Simulation summary

Task: estimate the MACE-MPA-0 (machine-learned potential) result for InAlO3 (space group R32).
Answer: formation energy -2.36 eV/atom

Q: What does WC give for C15 ZrCo2 (space group Fd-3m) (no spin) (remark: doubtful: it includes the strain energy of another functional's geometry)?
A: The energy relative to the ferromagnetic start is -0.71 meV per Co atom.

Q: What does HSE03 give for a sheet of FeI2 (+1.2% biaxial strain in its plane)?
A: The net magnetic moment is 1.33 μB/atom.

Q: What does DFT (PBEsol) give for Cs2SnBrClI4 (space group I4mm)?
A: The calculated band gap is 0.23 eV.

Task: estimate the CHGNet 0.3.0 (machine-learned potential) result for NbAs2 (space group C2/m) ([010]–[100] shear strain: +4.5%).
Answer: energy relative to the unstrained cell 2.741 meV/atom and shear stress 1.125 GPa

Q: What does DFT (PBE) give for HgAs2O6 (space group P-31m) ((0001) plane strained biaxially by +1.5%)?
A: The energy relative to the unstrained cell is 5.478 meV/atom and the mean in-plane stress, positive in tension is 4.849 GPa.

Experiment gives unstrained MnO2 (P42/mnm) an ordered moment of 2.34 μB (for Mn).
Q: What does DFT (PBE) give for R-MnO2 ((001) plane strained biaxially by -1.5%)?
A: The hole mass (harmonic mean over directions) is 1.713 m_e, the largest spin moment on one atom is 2.575 μB, the energy relative to the unstrained cell is 4.326 meV/atom and the mean in-plane stress, positive in tension is -4.259 GPa.

Task: estimate the r2SCAN meta-GGA result for InAl2As2Bi (space group P3m1).
Answer: elastic constant C33 110.1 GPa, elastic constant C44 21.86 GPa, Poisson's ratio (Hill average) 0.300, longitudinal speed of sound in a polycrystal 4.086 km/s, transverse speed of sound in a polycrystal 2.186 km/s and elastic Debye temperature 240.9 K

Task: estimate the DFT (PBE) result for Ge2SSe (space group R-3m).
Answer: lowest optical phonon at the zone centre (negative if imaginary) -103.2 cm⁻¹

Task: estimate the DFT-LDA result for wurtzite InAs (space group P6_3mc) ((0001) plane strained biaxially by -3%).
Answer: lowest optical phonon at the zone centre (negative if imaginary) 37.36 cm⁻¹

Measurements on KI (Fm-3m) find a shear modulus of 6 GPa, a Young's modulus of 14 GPa and a Poisson's ratio of 0.3.
Task: estimate the MS2 result for KI (space group Pm-3m) (remark: doubtful: the smearing may have much effect on the result).
Answer: shear modulus (Hill average) 6.47 GPa, Young's modulus (Hill average) 16.89 GPa, elastic constant C11 31.50 GPa, elastic constant C12 5.88 GPa and Poisson's ratio (Hill average) 0.305

Q: What does DFT (PBE) give for Li2W3O9 (space group P-3m1)?
A: The density of states within about 0.4 eV of the Fermi level is 0.163 states/eV per atom.